Calculated properties

1. t-zirconia: DFT (LDA) computed energy band gap 4.04 eV [experiment: band gap = 5.8 eV (tetragonal)]
2. MnCoGa2 intermetallic (I4/mmm, No. 139), -1.5% uniaxial strain along [001]: DFT (PBE) net magnetization 0.00 μ_B/atom [experiment: unstrained MnCoGa2 (Fm-3m): saturation moment per atom = 0.335 μB (5 K, magnetometry)]
3. Zn4SSeTe2 (P3m1): PET-OMAD-S (machine-learned potential) V/N 24.3 Å^3/atom
4. NaAuC2N2 (R-3), +1% biaxial strain in the (0001) plane: SevenNet-l3i5 (machine-learned potential) V/N 18.6 Å^3/atom
5. Sn2CSi5 (Cmm2): AM05 computed energy band gap 0.00 eV
6. AlBNAs (P-6m2, No. 187), +1% uniaxial strain along [11-20]: PET-OMat-S+D3(BJ) (machine-learned potential) V/N 14.9 Å^3/atom
7. Ga4S3Se3 (P2/m, No. 10): DFT (LDA) (remark: doubtful) electronic density of states near the Fermi level (within about 0.2 eV) 0.224 states/eV per atom
8. Pb2NbTiO6 (I4mm): DFT (PBEsol) formation energy per atom -2.25 eV/atom
9. Cd2SeTe (P3m1, No. 156), +1.6% biaxial strain in the (0001) plane: PBE+D3 min. optical phonon freq. at Γ (imag. as negative) 25.72 cm⁻¹
10. K2Mn2CoO4 (potassium manganese cobalt oxide) (C2/c, No. 15): PBE+U highest spin moment of any atom 4.490 μB
11. rock salt germanium selenide (Fm-3m, No. 225): DFT (LDA) modulus of rigidity (Hill average) 52.01 GPa, VRH-averaged elastic modulus E 125.6 GPa, C11 201.5 GPa, C12 6.74 GPa, C44 33.25 GPa, Poisson's ratio νH in the Hill approximation 0.208
12. AuBiMo2O6 (Pmm2): SCAN (remark: doubtful: it includes the strain energy of another functional's geometry) formation energy per atom -1.40 eV/atom
13. CoPt2Ni3 intermetallic (Cm, No. 8), +2.4% biaxial strain in the (100) plane, other dimensions held: DFT (PBEsol) mean distance to the closest neighbouring atom 2.558 Å, shortest Pt nearest-neighbour distance 2.556 Å, maximum distance from Pt to its first-shell neighbors 2.739 Å
14. gadolinium cuprate (I4/mmm, No. 139), -1.5% uniaxial strain along [110], other dimensions held: DFT (PBEsol) net magnetization 2.00 μ_B/atom
15. manganese(II) oxide (R-3m, No. 166), -3% biaxial strain in the (0001) plane: DFT (PBE) (remark: doubtful: differences from other cells or methods may come from unequal k-meshes, smearings or other settings) highest spin moment of any atom 4.030 μB [experiment: unstrained MnO (NaCl type, rhombohedrally distorted, R-3m): ordered moment = 4.7 μB (for Mn)]
16. ReRu intermetallic (P-3m1, No. 164): DFT (PBE) V/N 14.3 Å^3/atom
17. hafnium titanate (I41md, No. 109): DFT (PBEsol) V/N 11.5 Å^3/atom
18. tetragonal cesium superoxide, at 2 GPa: revPBE electronic density of states near the Fermi level (within about 0.2 eV) 2.284 states/eV per atom, average electron speed at the Fermi level 0.817 10⁵ m/s, direction-averaged Drude plasma frequency 1.641 eV, ωp (basal plane) 1.254 eV, free-carrier plasma energy in the c direction 2.220 eV, direction-averaged resistivity scaling figure of merit (ρ0λ) 14.71 10⁻¹⁶ Ω m²
19. YAlN2 (yttrium aluminum nitride) (I41/amd, No. 141): LAK electron effective mass 0.38 m0
20. Nb3Mo3C4 (niobium molybdenum carbide) (P4mm, No. 99): DFT (r2SCAN) electronic density of states near the Fermi level (within about 0.2 eV) 0.459 states/eV per atom
21. β-Si3N4 (P63/m), started as P63: DFT (PBE) computed minimum direct energy gap 4.446 eV [experiment: Si3N4 (cubic spinel, Fd-3m): band gap = 4.8 eV (powder, soft X-ray absorption and emission spectroscopy)]
22. Ta2O5 (Cmmm), +4.5% biaxial strain in the (001) plane: DFT (PBE) lattice constant a 4.045 Å, b 13.74 Å, cell length c 3.872 Å, ρ 6.819 g/cm^3, mean distance to the closest neighbouring atom 1.989 Å, shortest O nearest-neighbour distance 1.937 Å [experiment: unstrained Ta2O5 (orthorhombic): density = 8.02 g/cm³ (theoretical density)]
23. fcc calcium (Fm-3m, No. 225): DFT (LDA) electronic density of states near the Fermi level (within about 0.2 eV) 1.303 states/eV per atom, direction-averaged Drude plasma frequency 3.867 eV, direction-averaged resistivity scaling figure of merit (ρ0λ) 11.48 10⁻¹⁶ Ω m²
24. L12 Fe3Ni: DFT (PBEsol) (remark: doubtful) average electron speed at the Fermi level 2.471 10⁵ m/s